Measurements on Mg0.5Zn0.5O (alloy, P63mc) find a band gap of 4.5 eV (film). At the HSE06@PBE level, ordered Mg$_{0.5}$Zn$_{0.5}$O in No. 166 shows a computed VBM–CBM gap of 4.75 eV.
At the DFT-LDA level, LaThRu6B4 in P6/mmm shows a computed VBM–CBM gap of 0.00 eV.
At the PW91 level, Ru2FeNi in No. 12 (+2.4% equibiaxial strain in (001), other strain components zero) shows a computed VBM–CBM gap of 0.00 eV.
According to B3LYP, Sn$_2$Ge$_2$SSe$_3$ in No. 6 (at p = 4.5 GPa) has a computed VBM–CBM gap of 1.17 eV.
According to HSE03, ordered Sn$_{0.5}$Si$_{0.5}$O$_2$ in No. 216 has a computed VBM–CBM gap of 4.54 eV.
According to HSEsol, PbRuO3 in Imma has a computed VBM–CBM gap of 0.00 eV.
According to HSE06 hybrid DFT, BiSi2NbO8 in I-4m2 (+2.25% uniaxial strain along [001], other dimensions held) has a computed VBM–CBM gap of 1.99 eV.
According to DFT (PBEsol), Ge5Si9 in R3m (-1% biaxial strain in the (10-10) plane) (remark: doubtful: the gap is so narrow that the bands may be crossed or inverted) has a computed VBM–CBM gap of 0.14 eV.
When unstrained ScN (Fm-3m) is measured, the band gap is 0.9 eV. According to HSE06 hybrid DFT, ScN in No. 186 (fixed InN cell) has a computed VBM–CBM gap of 4.10 eV.
According to DFT (PBEsol), YBaCuFeO5 in P4mm (+1.2% biaxial strain in the (001) plane) has a computed VBM–CBM gap of 0.00 eV.
According to rev-vdW-DF2, PbSnSbH in Amm2 (on the lattice of PbSnSbF) has a computed VBM–CBM gap of 0.00 eV.
At the GW (G0W0@PBE) level, SnGeSeS$_3$ in No. 1 shows a computed VBM–CBM gap of 2.88 eV.
Experimentally, unstrained GaAs0.5Sb0.5 (alloy, F-43m) has a band gap of 0.81 eV. At the DFT (PBEsol) level, CuPt-type GaAs$_{0.5}$Sb$_{0.5}$ (+3% strain along the [0001] axis, no transverse cell relaxation) shows a computed VBM–CBM gap of 0.00 eV.
At the HSE06 hybrid DFT level, Ba$_8$As$_4$OH$_2$ in No. 139 shows a computed VBM–CBM gap of 1.20 eV.
According to DFT-LDA, CrCS in No. 31 (-1.5% strain along the [001] axis, no transverse cell relaxation) has a computed VBM–CBM gap of 0.00 eV.
At the r2SCAN meta-GGA level, Cu$_2$MgTe$_2$ in No. 115 shows a computed VBM–CBM gap of 0.18 eV.